DFT results

BiN2SbSr6 [Fm-3m] by PBE → calculated band gap 0.3 eV
LaLu [P-6m2], (11-20) facet, 8.9 Å thick film by PBEsol → calculated band gap 0.0 eV
Al4LaO12Y3 [Im-3m] by PBE0+D3(BJ) → calculated band gap 5.2 eV
CdPbS2 [R-3m], (10-10) facet, 3.5 Å thick film by PBEsol → calculated band gap 0.6 eV
Sc2AsPO8 [I-4m2] by HSE06 → calculated band gap 6.2 eV
HgY [Pm-3m] by optB88-vdW → calculated band gap 0.0 eV
ordered Ga0.5Al0.5N [R3m], (11-20) facet, 9.4 Å thick film by PBE0@PBE → calculated band gap 4.0 eV
cubic TeZn, (110) facet, 8.7 Å thick film by HSE06@PBE → calculated band gap 2.5 eV [experimental value: bulk TeZn (F-43m): band gap 2.39 eV (2 K)]
PbSiO4 [Pmn21] by LDA → calculated band gap 0.4 eV
ZrTi3O8 [C222] by LDA+U → calculated band gap 2.5 eV
Li2Sn5 [P4/mbm], (100) facet, 10.2 Å thick film by RPBE+D3 → calculated band gap 0.0 eV
O8ScTa2Y [P2] by HSEsol → calculated band gap 5.8 eV